Calculated properties

With PBEsol, we obtain for Ti5Cu3Co2 (space group P3m1) a net magnetic moment μ of 0.1 Bohr magnetons per atom.
Calculations on Ti4Pd3Pt (space group Fmm2) with LDA (remark: doubtful: it includes the strain energy of another functional's geometry) yield a formation energy per atom of -0.7 eV per atom.
Calculations on Hf₃Au₅ (space group P4/mmm) with r2SCAN yield a crystallographic density Dx of 17.02 g/cm3, a mean NN distance of 2.884 Å, an a of 3.516 Å, a cell parameter along the c axis of 12.00 Å and an average Hf-site bond length (10 nearest neighbors) of 2.932 Å.
Experimentally, unstrained Bi2O3 (P-421c) has a volume of 16.91 Å³/atom (diffraction). Calculations on Bi2O3 (space group P-421c) (-0.5% biaxial strain in the (001) plane) with r2SCAN yield a volume per atom of 17 A^3/atom.
Calculations on PdAu₆ (space group R3̄m) with PBEsol yield an electronic DOS in a window of about ±0.2 eV centered on the Fermi energy of 0.296 states/eV per atom.
Calculations on Au2Ge3 (space group P63/mmc) with rVV10 yield a volume per atom of 21 A^3/atom.
Calculations on BaLaPt (space group P4/nmm) with r2SCAN (remark: without LO-TO splitting) yield a highest optical phonon frequency at Γ of 128 cm^-1.
With PBEsol, we obtain for Ti₃MoCu₂ (space group P3̄m1) (on the lattice of Ti3MoAl2) an electronic DOS in a window of about ±0.2 eV centered on the Fermi energy of 1.207 states/eV per atom.
With r2SCAN, we obtain for Ti2WSn (space group Cmcm) an electronic DOS in a window of about ±0.2 eV centered on the Fermi energy of 0.341 states/eV per atom.
With revTPSS, we obtain for NbGe (space group Immm) an electronic DOS in a window of about ±0.2 eV centered on the Fermi energy of 0.282 states/eV per atom and a Fermi velocity averaged over the Fermi surface of 3.359 10⁵ m/s.
With r2SCAN, we obtain for a sheet of ordered W₀.₅Mo₀.₅S₂ a VBM depth below vacuum of 6.0 eV.
Calculations on FeCoPtNi (space group Pmmm) with EAM (force field) yield a volume per atom of 12 A^3/atom.
With PBEsol, we obtain for Fe₄Pt₃ (space group I4/mmm) a crystallographic density Dx of 14.55 g/cm3, a mean NN distance of 2.624 Å, an a of 2.673 Å, a cell parameter along the c axis of 25.83 Å and an average Pt-site bond length (8 nearest neighbors) of 2.655 Å.
With HSE06+D3(BJ), we obtain for CH8N4O4Se (space group P-1) (remark: doubtful: it includes the strain energy of another functional's geometry) a formation energy per atom of -0.5 eV per atom.
As measured, NaO (P-62m) has a volume of 12.48 Å³/atom (diffraction). Calculations on NaO (space group P63/mmc) with PBEsol+D3(BJ) yield a volume per atom of 12 A^3/atom.
With LAK, we obtain for PtPd₂Ga (space group P4/mmm) a volume per atom of 16 A^3/atom.
Calculations on CsHfSb (space group P4/nmm) with PBEsol yield a formation energy per atom of -0.3 eV per atom.
Calculations on ZrTiSe₂Te₂ (space group P3̄m1) with r2SCAN+rVV10 yield an electronic DOS in a window of about ±0.2 eV centered on the Fermi energy of 0.428 states/eV per atom.
With LDA, we obtain for Rb₂MgBr₂Cl₂ (space group I4/mmm) a hole effective mass mh* harmonically averaged over directions of 1.624 m0.
Calculations on Ta₂NbAsO₁₀ (space group Cm) with PET-OMat-S (machine-learned potential) yield a bulk modulus B of 134 GPa.
Experimentally, CO2 (solid, Pa-3) at ambient pressure has a density of 1564 kg/m³ (194.25 K, solid at equilibrium with its vapour). With r2SCAN+rVV10, we obtain for CO₂ (carbon dioxide) (space group Cmce) (at 1 GPa) an a of 5.138 Å, a b-axis lattice constant of 4.642 Å, a cell parameter along the c axis of 6.330 Å, a crystallographic density Dx of 1.936 g/cm3, a mean NN distance of 1.160 Å and a shortest C–X distance (X in the first shell) of 1.160 Å.
Calculations on CoCd (space group P6/mmm) (spins up-up-down) with BLYP (remark: doubtful) yield an electronic DOS in a window of about ±0.2 eV centered on the Fermi energy of 1.554 states/eV per atom and a spin polarization near EF of -8.97 %.
Calculations on Y₂MnPt₉ (space group I4/mmm) with PBEsol+DMFT (remark: not the ground state) yield a largest long-lived d-shell local moment in the paramagnetic state of 3.944 Bohr magnetons and a max. d-shell μ_inst of 4.039 Bohr magnetons.
With LAK, we obtain for RbSr₂BiO₅ (space group Immm) a formation energy per atom of -2.1 eV per atom.
With PET-OMAD-S (machine-learned potential), we obtain for ScBi (space group P213) a volume per atom of 25 A^3/atom.
With HSE06, we obtain for delafossite LaCuO2 (space group R-3m) (+3% biaxial strain in the (11-20) plane) an electron band mass of 0.75 m0.
Calculations on Ga₄PAsSb₂ (space group Amm2) (at 1 GPa) with r2SCAN+rVV10 yield a calculated band-gap energy of 0.4 eV.
With HSE06, we obtain for Y₃Al₃In₂N₈ (space group P2/m) (on the lattice of Y3Sc3In2N8) a calculated band-gap energy of 2.6 eV.
With MACE-MPA-0 (machine-learned potential), we obtain for In₃AlAs₂Sb₂ (space group P4̄m2) a bulk modulus B of 49 GPa.
Calculations on Ca₃Fe₂O₅Cl₂ (space group I4/mmm) with mBEEF yield an electronic DOS in a window of about ±0.4 eV centered on the Fermi energy of 0.195 states/eV per atom, a spin polarization near EF of -59.75 % and a largest local spin magnetic moment μ_spin of 3.990 Bohr magnetons.
With r2SCAN, we obtain for MoCo₃Pt₂Ni₂ (space group P4̄m2) (at 4 GPa) a net magnetic moment μ of 0.7 Bohr magnetons per atom.
Calculations on La4Cd4SiGe3 (space group C2) with HSE06 yield an electronic DOS in a window of about ±0.4 eV centered on the Fermi energy of 0.404 states/eV per atom.